First-principles data

Calculations on Sn2O5S (C2/m) with r²SCAN yield an average volume per atom of 14.7 Å³ per atom.
Calculations on SnPtMg (P42/mmc) with r²SCAN yield an average volume per atom of 20.9 Å³ per atom.
Calculations on MoNbRbO6 (R3m) with GGA-PBE yield an average volume per atom of 14.6 Å³ per atom.
Calculations on BaCaRh2H6 (P4mm) with r²SCAN yield an average volume per atom of 11.0 Å³ per atom.
Calculations on SrBa2I6 (I4/mmm) with r2SCAN+rVV10 yield an average volume per atom of 45.2 Å³ per atom.
Calculations on RhAgS2 (P-31m) with r²SCAN yield an average volume per atom of 18.6 Å³ per atom.
With r2SCAN+rVV10, we obtain for Cs2SnS3 (Cmcm) an average volume per atom of 33.2 Å³ per atom.
Calculations on Mo3Zr3P2S (P-62m) with GGA-PBE yield an average volume per atom of 15.9 Å³ per atom.
With r²SCAN, we obtain for Os3ReYb2 (P63/mmc) an average volume per atom of 17.6 Å³ per atom.
With r²SCAN, we obtain for In2GeP2 (R3m) an average volume per atom of 25.1 Å³ per atom.
With r2SCAN+rVV10, we obtain for ZnCaSi2O6 clinopyroxene an average volume per atom of 11.0 Å³ per atom. In experiments on it, the volume is 11.18 Å³/atom (diffraction).
With r2SCAN+rVV10, we obtain for Na2Si3O7 (Cmc21) an average volume per atom of 13.6 Å³ per atom.